Calculated properties

Calculations on K2Cu2GeS4 in P2/c with r2SCAN+rVV10 yield a volume of 21.0 Å³/atom.
Calculations on Co3O2(BO3) in P2/m with r2SCAN+U yield a largest atomic moment of 2.58 μB, a magnetisation of 0.42 T and a lead of parallel spins over the best other order of -18 meV per magnetic atom. Measurements on Co3O2(BO3) (Pbam) find an ordered moment of 3.8 μB (for Co, the largest of four cobalt sites, at a low temperature, by neutron diffraction).